First-principles data

DFT-PBE gives NbLiO$_2$ (P6$_3$/mmc) ((0001) biaxial strain, ε = -0.5%) a calculated E$_g$ of 1.67 eV.
PBE0@PBE gives Sn2GeSi3N8 (Pm) a calculated E$_g$ of 4.01 eV.
optB88-vdW predicts that ThSbTe (P4/nmm) has a calculated E$_g$ of 0.00 eV.
Measurements on unstrained YInO3 (P63cm) find a band gap of 3.8 eV (powder, diffuse reflectance edge). WC gives YInO$_3$ (P3m1) (same cell size and shape as LaYO$_3$) a calculated E$_g$ of 1.07 eV.
HSE06@PBE gives LaY3O6 (R3) (-1.2% biaxial strain in the (0001) plane) a calculated E$_g$ of 6.05 eV.
In experiments on GaAs0.5Sb0.5 (alloy, F-43m), the band gap is 0.81 eV. HSE06+D3(BJ) predicts that Ga$_2$SbAs (Pmm2) (remark: doubtful: the step to a band edge, which was taken from another method's bands, may not hold here) has a calculated E$_g$ of 0.00 eV.
PBE0@PBE predicts that Sn$_2$PbO$_3$ (P4/nmm) (+1.5% uniaxial deformation along [001]) has a calculated E$_g$ of 1.56 eV.
DFT (LDA) gives InBi$_3$S$_3$Se$_3$ (R3m) a calculated E$_g$ of 0.27 eV.
rSCAN gives CrNaP$_2$S$_7$ (C2) a calculated E$_g$ of 1.81 eV.
DFT-PBEsol predicts that TaTiZrN$_3$ (P3m1) has a calculated E$_g$ of 0.00 eV.
DFT-PBE predicts that Cs3K2Cl5 (P4/mmm) has a calculated E$_g$ of 4.89 eV.
HSE06@PBE predicts that AlGaSb$_2$ (Cm) (ordered Cm structure with 56% unlike-atom pairs) has a calculated E$_g$ of 1.15 eV.